Cs3AuBr2 [I4/mmm]; HSE06; formation energy per atom -1.4 eV/atom
intermetallic Cu3AlNi2 [P3m1], on the lattice of Ru3AlNi2; LDA; magnetic moment per atom 0.1 Bohr magnetons per atom
zirconium monosulfide [I41md]; r2SCAN (remark: without LO-TO splitting); top zone-centre optical mode 340 cm^-1
strontium copper gold oxide (Sr2CuAuO4) [P4/mmm]; PBEsol; elastic stiffness coefficient c13 52.66 GPa; elastic stiffness coefficient c33 137.8 GPa; elastic stiffness coefficient c44 15.49 GPa; largest local spin magnetic moment μ_spin 0.051 Bohr magnetons; Poisson's ratio (Voigt–Reuss–Hill average) 0.332; polycrystalline longitudinal sound velocity 4.356 km s⁻¹
Cs2PtI2Br2 [Pmm2]; LAK; average electron effective mass 0.69 m0
ordered Ga0.2Al0.8N [Imm2], +1% uniaxial strain along [100], other dimensions held; HSE06; theoretical bandgap 4.4 eV
magnesium zinc oxide (MgZn6O7) [R3m]; PBEsol (remark: doubtful); static dielectric constant κ 10
Mg2ZnHg3Se3Te3 [Cm]; PET-MAD-S 1.6 (machine-learned potential); average volume per atom 30 Å³ per atom
intermetallic YZn2Ga2 [I4/mmm], at 1.5 GPa; r2SCAN; N(E) within ~0.2 eV of EF 0.234 states/eV per atom
aluminum thiophosphate [I222]; rev-vdW-DF2; average volume per atom 24 Å³ per atom; vs expt.: AlPS4 (P222): volume 23.99 Å³/atom (diffraction)
intermetallic CdTiRuIr [Imm2]; optB88-vdW; N(E) within ~0.4 eV of EF 0.863 states/eV per atom
potassium cobalt arsenide (KCo2As2) [I4/mmm]; r2SCAN; ρ × λ parallel to the c axis 117.6 10⁻¹⁶ Ω m²
nickel gold telluride (NiAuTe) [F-43m]; PET-OMat-S (machine-learned potential); Hill-averaged shear modulus GH 7.64 GPa; E_Hill 22.35 GPa; elastic stiffness coefficient c11 110.5 GPa; elastic stiffness coefficient c12 90.64 GPa; elastic stiffness coefficient c44 6.41 GPa; Poisson's ratio (Voigt–Reuss–Hill average) 0.462
layered hexagonal MgMoN2, -1.5% biaxial strain in the (10-10) plane; HSE06; theoretical bandgap 1.2 eV
wurtzite boron phosphide [P63mc], -0.8% uniaxial strain along [11-20]; r2SCAN; mean strain normal to the load axis 0.066 %
In5NAs4 [Imm2]; SCAN+rVV10; theoretical bandgap 0.0 eV
L12 Fe3Ga [Pm-3m], -1% biaxial strain in the (001) plane; HSE03 (remark: without LO-TO splitting); top zone-centre optical mode 278 cm^-1
Ca2Mg2Au4AlGa [C222], -4.5% biaxial strain in the (010) plane, other dimensions held; MVS (remark: doubtful); N(E) within ~0.2 eV of EF 0.372 states/eV per atom
intermetallic NiCu2Al [F-43m]; PBEsol; N(E) within ~0.2 eV of EF 0.396 states/eV per atom; average vF 8.170 10⁵ m/s; Hill-averaged shear modulus GH 41.09 GPa; E_Hill 114.0 GPa; elastic stiffness coefficient c11 172.1 GPa; elastic stiffness coefficient c12 167.1 GPa
YGaCO [R-3m]; r2SCAN; average volume per atom 14 Å³ per atom
vanadium tin sulfide (VSn2S6) [R-3]; HSE06+D3(BJ); N(E) within ~0.2 eV of EF 0.247 states/eV per atom
SrLaAsS [R3m], +5.4% shear strain between [11-20] and [0001]; PBEsol (remark: without LO-TO splitting); top zone-centre optical mode 219 cm^-1
gold indium antimonide (Au5InSb) [P4/mmm]; PBEsol; bulk modulus K 118 GPa
NaCa2AsO [P4/mmm]; PBEsol; formation energy per atom -1.7 eV/atom
Ga3AlP2Sb2 [Cmm2]; BLYP; formation energy per atom -0.3 eV/atom
AlTiSiN [P63mc]; HSE06; theoretical bandgap 0.0 eV
intermetallic Nb3Pd2 [I4/mmm], +3% biaxial strain in the (001) plane, other dimensions held; PET-OMat-S (machine-learned potential); strain energy Es 34.24 meV per atom; average in-plane stress (tensile positive) 10.09 GPa
Al2B4As3P3 [Cm]; MS-PBEl (remark: doubtful: it includes the strain energy of another functional's geometry); formation energy referenced to the P3m1 phases of AlB2As3 and AlB2P3 8.495 meV per atom
Al3BP3Sb [P3m1]; r2SCAN; average volume per atom 20 Å³ per atom
SnPtS2Se2 [C2/m], +1.6% uniaxial strain along [001]; PET-MAD-S 1.6+D3(BJ) (machine-learned potential); average volume per atom 23 Å³ per atom
calcium tin selenide (CaSn2Se3) [Immm]; r2SCAN; average volume per atom 27 Å³ per atom
intermetallic RuCoAl [Cmcm], +1.6% biaxial strain in the (001) plane; HSE06; theoretical bandgap 0.0 eV